DFT results

[LDA] trigonal Zr2O [P-3m1]: average volume per atom = 15.4 Å³/atom
[r2SCAN] tetragonal Zn2AgY3 [P4/mmm]: average volume per atom = 23.0 Å³/atom
[r2SCAN] tetragonal Sc4SiSe3 [I4/mmm], uniaxially strained by +2% along [100]: average volume per atom = 20.7 Å³/atom
[N12] tetragonal ZnHfSc2N [P4/mmm]: average volume per atom = 16.3 Å³/atom
[r2SCAN] hexagonal IrTiP [P-62m]: average volume per atom = 13.9 Å³/atom
[PBEsol] orthorhombic IrTiGeSi [Cmmm]: average volume per atom = 14.2 Å³/atom
[optB88-vdW] orthorhombic Sr4Ba3O7 [Immm], uniaxially strained by -2.4% along [001]: average volume per atom = 19.3 Å³/atom
[PET-OMat-S (machine-learned potential)] orthorhombic chromium disilicide (CrSi2) [Fddd], biaxially strained by +1% in the (001) plane: average volume per atom = 12.0 Å³/atom [experiment: unstrained CrSi2 (P6422): volume 12.02 Å³/atom (diffraction)]
[SevenNet-0 (machine-learned potential)] orthorhombic lead diselenide (PbSe2) [Pnnm]: average volume per atom = 32.7 Å³/atom
[PET-OMAD-S (machine-learned potential)] hexagonal CdRbP [P-6m2]: average volume per atom = 29.5 Å³/atom
[PET-OMat-S (machine-learned potential)] Ti2RuZn [P4/mmm]: average volume per atom = 15.1 Å³/atom
[PET-OMat-S (machine-learned potential)] orthorhombic ordered Cd0.75Zn0.25Se [Amm2]: average volume per atom = 28.3 Å³/atom
[PBEsol] cubic ordered PtAl0.25Ga0.75Ge [P-43m]: average volume per atom = 17.5 Å³/atom
[HISS] tetragonal ordered CdGe0.5Si0.5Sb2 [I-4], P = 3 GPa: average volume per atom = 28.9 Å³/atom
[r2SCAN] tetragonal CuIr2Y3 [P4/mmm]: average volume per atom = 20.3 Å³/atom
[r²SCAN+rVV10+SOC] La4NiPt3Si4 [C2]: average volume per atom = 21.5 Å³/atom